{"formula": "wurtzite boron nitride", "case": "biaxial ε_∥ = -1.6%, (11-20) plane", "xc": "PBEsol on HSE06 bands+SOC", "spherically averaged electron mobility μ_n (300 K) [cm²/(V s)]": 3530, "electron mobility at 300 K averaged over directions in the strained plane [cm²/(V s)]": 3863, "electron mobility μ_e normal to the strain plane at 300 K [cm²/(V s)]": 2863, "orientation-averaged mobility of holes at 300 K [cm²/(V s)]": 1028, "⟨μ_h⟩ in the strained plane (300 K) [cm²/(V s)]": 1205, "component of the hole mobility tensor normal to the strained plane at 300 K [cm²/(V s)]": 673.7, "measured": "BN (cubic, F-43m): hole mobility 500 cm²/(V s) (300 K, p-type, acceptor concentration 5e18 cm-3); unstrained BN (cubic, F-43m): electron mobility 200 cm²/(V s) (300 K)"}
{"formula": "InNaSe2", "sg": "R-3m, #166", "case": "biaxial ε_∥ = +1.2%, (0001) plane", "xc": "PBEsol on HSE06 bands+SOC", "spherically averaged electron mobility μ_n (300 K) [cm²/(V s)]": 75.05, "electron mobility at 300 K averaged over directions in the strained plane [cm²/(V s)]": 83.05, "electron mobility μ_e normal to the strain plane at 300 K [cm²/(V s)]": 59.05}
{"formula": "Al2GaN4Sc", "sg": "P-42m, #111", "case": "biaxial ε_∥ = +1.2%, (001) plane", "xc": "PBEsol on HSE06 bands+SOC", "spherically averaged electron mobility μ_n (300 K) [cm²/(V s)]": 671.3, "electron mobility at 300 K averaged over directions in the strained plane [cm²/(V s)]": 635.7, "electron mobility μ_e normal to the strain plane at 300 K [cm²/(V s)]": 742.5}
{"formula": "B2NP", "sg": "P3m1", "case": "+1.6% uniaxial strain along [1-100]", "xc": "PBEsol on HSE06 bands+SOC", "remark": "doubtful", "spherically averaged electron mobility μ_n (300 K) [cm²/(V s)]": 383.0, "longitudinal electron mobility (parallel to stress, 300 K) [cm²/(V s)]": 261.9, "average μ_e perpendicular to the stress direction at T = 300 K [cm²/(V s)]": 443.5, "orientation-averaged mobility of holes at 300 K [cm²/(V s)]": 495.2, "300 K mobility of holes in the loading direction [cm²/(V s)]": 340.9, "mean transverse hole mobility μ_h (⊥ loading axis, T = 300 K) [cm²/(V s)]": 572.4}
{"formula": "CuAu-ordered AlGaN2", "xc": "PBEsol on HSE06 bands+SOC", "spherically averaged electron mobility μ_n (300 K) [cm²/(V s)]": 1013, "electron mobility in the ab plane at 300 K [cm²/(V s)]": 1078, "c-axis electron mobility μ_n (300 K) [cm²/(V s)]": 883.0, "orientation-averaged mobility of holes at 300 K [cm²/(V s)]": 62.47, "μ_h in the basal plane at 300 K [cm²/(V s)]": 66.41, "hole mobility μ_h along [001] at 300 K [cm²/(V s)]": 54.59, "measured": "Al0.5Ga0.5N (alloy, P63mc): electron mobility 33.6 cm²/(V s) (film, doped, 1.4e+18 carriers per cm³, 295 K, Hall mobility, van der Pauw Hall effect); Al0.5Ga0.5N (alloy, wurtzite, P63mc): hole mobility 2.7 cm²/(V s) (film, 2.2e+17 carriers per cm³, p-type, Mg-doped, on AlN/sapphire template)"}
{"formula": "zinc-blende indium(III) phosphide", "xc": "PBEsol on HSE06 bands+SOC", "spherically averaged electron mobility μ_n (300 K) [cm²/(V s)]": 3677, "orientation-averaged mobility of holes at 300 K [cm²/(V s)]": 168.9, "measured": "electron mobility 4600 cm²/(V s) (sphalerite, 298 K), hole mobility 150 cm²/(V s) (295 K)"}
{"formula": "CsAu", "sg": "Pm-3m", "case": "+2.4% biaxial strain in the (110) plane", "xc": "PBEsol on HSE06 bands+SOC", "spherically averaged electron mobility μ_n (300 K) [cm²/(V s)]": 140.7, "electron mobility at 300 K averaged over directions in the strained plane [cm²/(V s)]": 141.0, "electron mobility μ_e normal to the strain plane at 300 K [cm²/(V s)]": 140.1, "orientation-averaged mobility of holes at 300 K [cm²/(V s)]": 287.6, "⟨μ_h⟩ in the strained plane (300 K) [cm²/(V s)]": 279.5, "component of the hole mobility tensor normal to the strained plane at 300 K [cm²/(V s)]": 303.8}
{"formula": "wurtzite gallium(III) nitride", "case": "P = 6 GPa", "xc": "PBEsol on HSE06 bands+SOC", "spherically averaged electron mobility μ_n (300 K) [cm²/(V s)]": 1448, "electron mobility in the ab plane at 300 K [cm²/(V s)]": 1533, "c-axis electron mobility μ_n (300 K) [cm²/(V s)]": 1278, "orientation-averaged mobility of holes at 300 K [cm²/(V s)]": 61.80, "μ_h in the basal plane at 300 K [cm²/(V s)]": 68.65, "hole mobility μ_h along [001] at 300 K [cm²/(V s)]": 48.09, "measured": "GaN (P63mc) at ambient pressure: electron mobility 900 cm²/(V s) (bulk), electron mobility 900 cm²/(V s) (bulk material), hole mobility 0.001 m²/(V s), or 10 cm²/(V s) (298 K, low field); GaN (wurtzite, P63mc) at ambient pressure: electron mobility 0.1 m²/(V s) (300 K), hole mobility 30 cm²/(V s)"}
{"formula": "zinc-blende ZnS", "case": "P = 3 GPa", "xc": "PBEsol on HSE06 bands+SOC", "spherically averaged electron mobility μ_n (300 K) [cm²/(V s)]": 483.9, "orientation-averaged mobility of holes at 300 K [cm²/(V s)]": 55.48, "measured": "ZnS (cubic, F-43m) at ambient pressure: hole mobility 0.001 m²/(V s) (298 K); ZnS (sphalerite, F-43m) at ambient pressure: electron mobility 180 cm²/(V s) (298 K)"}
{"formula": "KS2Y", "sg": "R-3m, #166", "case": "biaxial ε_∥ = -0.75%, (0001) plane", "xc": "PBEsol on HSE06 bands+SOC", "spherically averaged electron mobility μ_n (300 K) [cm²/(V s)]": 37.10, "electron mobility at 300 K averaged over directions in the strained plane [cm²/(V s)]": 41.00, "electron mobility μ_e normal to the strain plane at 300 K [cm²/(V s)]": 29.30}
{"formula": "AlInN2", "sg": "R3m, #160", "xc": "PBEsol on HSE06 bands+SOC", "spherically averaged electron mobility μ_n (300 K) [cm²/(V s)]": 1212, "electron mobility in the ab plane at 300 K [cm²/(V s)]": 1131, "c-axis electron mobility μ_n (300 K) [cm²/(V s)]": 1372, "electron mobility at 300 K averaged over directions in the strained plane [cm²/(V s)]": 1131, "electron mobility μ_e normal to the strain plane at 300 K [cm²/(V s)]": 1372, "orientation-averaged mobility of holes at 300 K [cm²/(V s)]": 48.77}
{"formula": "InAl2N3", "sg": "P3m1", "case": "-1.5% biaxial strain in the (0001) plane", "xc": "PBEsol on HSE06 bands+SOC", "spherically averaged electron mobility μ_n (300 K) [cm²/(V s)]": 676.3, "electron mobility at 300 K averaged over directions in the strained plane [cm²/(V s)]": 582.4, "electron mobility μ_e normal to the strain plane at 300 K [cm²/(V s)]": 864.0, "orientation-averaged mobility of holes at 300 K [cm²/(V s)]": 24.39, "⟨μ_h⟩ in the strained plane (300 K) [cm²/(V s)]": 36.39, "component of the hole mobility tensor normal to the strained plane at 300 K [cm²/(V s)]": 0.396}
{"formula": "wurtzite zinc(II) oxide", "xc": "PBEsol on HSE06 bands+SOC", "spherically averaged electron mobility μ_n (300 K) [cm²/(V s)]": 303.4, "electron mobility in the ab plane at 300 K [cm²/(V s)]": 325.3, "c-axis electron mobility μ_n (300 K) [cm²/(V s)]": 259.7, "electron mobility at 300 K averaged over directions in the strained plane [cm²/(V s)]": 325.3, "electron mobility μ_e normal to the strain plane at 300 K [cm²/(V s)]": 259.7, "measured": "electron mobility 200 cm²/(V s) (wurtzite, bulk), electron mobility 150 cm²/(V s) (wurtzite, single crystal, in the basal plane, 300 K, Hall mobility), electron mobility 96 cm²/(V s) (hexagonal, single crystal, 6.6e+17 carriers per cm³, along c, Hall mobility, hydrothermal, n-type)"}
{"formula": "cubic aluminium arsenide", "case": "under uniaxial strain of -1% in the [111] direction", "xc": "PBEsol on HSE06 bands+SOC", "spherically averaged electron mobility μ_n (300 K) [cm²/(V s)]": 466.2, "longitudinal electron mobility (parallel to stress, 300 K) [cm²/(V s)]": 428.2, "average μ_e perpendicular to the stress direction at T = 300 K [cm²/(V s)]": 485.2, "orientation-averaged mobility of holes at 300 K [cm²/(V s)]": 284.9, "300 K mobility of holes in the loading direction [cm²/(V s)]": 567.8, "mean transverse hole mobility μ_h (⊥ loading axis, T = 300 K) [cm²/(V s)]": 143.4, "measured": "unstrained AlAs (F-43m): hole mobility 100 cm²/(V s) (approximate); unstrained AlAs (cubic, F-43m): electron mobility 180 cm²/(V s) (300 K)"}
{"formula": "zinc-blende gallium(III) arsenide", "sg": "F-43m, #216", "xc": "PBEsol on HSE06 bands+SOC", "spherically averaged electron mobility μ_n (300 K) [cm²/(V s)]": 9181, "electron mobility at 300 K averaged over directions in the strained plane [cm²/(V s)]": 9181, "electron mobility μ_e normal to the strain plane at 300 K [cm²/(V s)]": 9181, "orientation-averaged mobility of holes at 300 K [cm²/(V s)]": 400.4, "⟨μ_h⟩ in the strained plane (300 K) [cm²/(V s)]": 400.4, "component of the hole mobility tensor normal to the strained plane at 300 K [cm²/(V s)]": 400.4, "measured": "electron mobility 8500 cm²/(V s) (300 K, handbook's upper value for pure samples), hole mobility 400 cm²/(V s) (bulk)"}
{"formula": "rock-salt calcium sulphide", "case": "biaxial ε_∥ = -0.75%, (001) plane", "xc": "PBEsol on HSE06 bands+SOC", "spherically averaged electron mobility μ_n (300 K) [cm²/(V s)]": 86.88, "electron mobility at 300 K averaged over directions in the strained plane [cm²/(V s)]": 86.04, "electron mobility μ_e normal to the strain plane at 300 K [cm²/(V s)]": 88.54, "orientation-averaged mobility of holes at 300 K [cm²/(V s)]": 36.16, "⟨μ_h⟩ in the strained plane (300 K) [cm²/(V s)]": 37.59, "component of the hole mobility tensor normal to the strained plane at 300 K [cm²/(V s)]": 33.30}
{"formula": "zinc-blende gallium(III) phosphide", "sg": "F-43m, #216", "case": "biaxial ε_∥ = +1%, (001) plane", "xc": "PBEsol on HSE06 bands+SOC", "spherically averaged electron mobility μ_n (300 K) [cm²/(V s)]": 453.4, "electron mobility at 300 K averaged over directions in the strained plane [cm²/(V s)]": 609.1, "electron mobility μ_e normal to the strain plane at 300 K [cm²/(V s)]": 141.9, "orientation-averaged mobility of holes at 300 K [cm²/(V s)]": 379.9, "⟨μ_h⟩ in the strained plane (300 K) [cm²/(V s)]": 338.6, "component of the hole mobility tensor normal to the strained plane at 300 K [cm²/(V s)]": 462.6, "measured": "unstrained GaP (F-43m): hole mobility 150 cm²/(V s) (298 K); unstrained GaP (zincblende, F-43m): electron mobility 160 cm²/(V s) (300 K, drift mobility)"}
{"formula": "HfPtSi", "sg": "F-43m, #216", "case": "biaxial ε_∥ = -0.75%, (111) plane", "xc": "PBEsol on HSE06 bands+SOC", "spherically averaged electron mobility μ_n (300 K) [cm²/(V s)]": 57.14, "electron mobility at 300 K averaged over directions in the strained plane [cm²/(V s)]": 55.26, "electron mobility μ_e normal to the strain plane at 300 K [cm²/(V s)]": 60.90, "orientation-averaged mobility of holes at 300 K [cm²/(V s)]": 168.9, "⟨μ_h⟩ in the strained plane (300 K) [cm²/(V s)]": 205.9, "component of the hole mobility tensor normal to the strained plane at 300 K [cm²/(V s)]": 95.10}
{"formula": "rock-salt SrSe", "sg": "Fm-3m", "case": "-1.6% uniaxial strain along [110]", "xc": "PBEsol on HSE06 bands+SOC", "spherically averaged electron mobility μ_n (300 K) [cm²/(V s)]": 55.21, "longitudinal electron mobility (parallel to stress, 300 K) [cm²/(V s)]": 55.32, "average μ_e perpendicular to the stress direction at T = 300 K [cm²/(V s)]": 55.15}
{"formula": "Li2ZrN2 (lithium zirconium nitride)", "sg": "P-3m1, #164", "case": "biaxial ε_∥ = +1.6%, (0001) plane", "xc": "PBEsol on HSE06 bands+SOC", "spherically averaged electron mobility μ_n (300 K) [cm²/(V s)]": 25.47, "electron mobility at 300 K averaged over directions in the strained plane [cm²/(V s)]": 36.37, "orientation-averaged mobility of holes at 300 K [cm²/(V s)]": 72.92, "⟨μ_h⟩ in the strained plane (300 K) [cm²/(V s)]": 97.08, "component of the hole mobility tensor normal to the strained plane at 300 K [cm²/(V s)]": 24.60}
{"formula": "rock-salt strontium monotelluride", "sg": "Fm-3m, #225", "case": "P = 2 GPa", "xc": "PBEsol on HSE06 bands+SOC", "spherically averaged electron mobility μ_n (300 K) [cm²/(V s)]": 88.86, "orientation-averaged mobility of holes at 300 K [cm²/(V s)]": 69.43}
{"formula": "Sc2InN3", "sg": "I4/mmm", "case": "+2.4% uniaxial strain along [001]", "xc": "PBEsol on HSE06 bands+SOC", "spherically averaged electron mobility μ_n (300 K) [cm²/(V s)]": 275.9, "longitudinal electron mobility (parallel to stress, 300 K) [cm²/(V s)]": 0.119, "average μ_e perpendicular to the stress direction at T = 300 K [cm²/(V s)]": 413.7, "orientation-averaged mobility of holes at 300 K [cm²/(V s)]": 140.9, "300 K mobility of holes in the loading direction [cm²/(V s)]": 0.529, "mean transverse hole mobility μ_h (⊥ loading axis, T = 300 K) [cm²/(V s)]": 211.0}
{"formula": "C2SiTi", "sg": "P-4m2, #115", "case": "biaxial ε_∥ = -2%, (110) plane", "xc": "PBEsol on HSE06 bands+SOC", "spherically averaged electron mobility μ_n (300 K) [cm²/(V s)]": 28.87, "electron mobility at 300 K averaged over directions in the strained plane [cm²/(V s)]": 19.78, "electron mobility μ_e normal to the strain plane at 300 K [cm²/(V s)]": 47.04, "orientation-averaged mobility of holes at 300 K [cm²/(V s)]": 388.8, "⟨μ_h⟩ in the strained plane (300 K) [cm²/(V s)]": 347.0, "component of the hole mobility tensor normal to the strained plane at 300 K [cm²/(V s)]": 472.3}
{"formula": "GeSiC2", "sg": "P-4m2", "case": "+1% uniaxial strain along [001]", "xc": "PBEsol on HSE06 bands+SOC", "remark": "doubtful", "spherically averaged electron mobility μ_n (300 K) [cm²/(V s)]": 1281, "longitudinal electron mobility (parallel to stress, 300 K) [cm²/(V s)]": 1907, "average μ_e perpendicular to the stress direction at T = 300 K [cm²/(V s)]": 968.0, "orientation-averaged mobility of holes at 300 K [cm²/(V s)]": 382.1, "300 K mobility of holes in the loading direction [cm²/(V s)]": 376.2, "mean transverse hole mobility μ_h (⊥ loading axis, T = 300 K) [cm²/(V s)]": 385.0}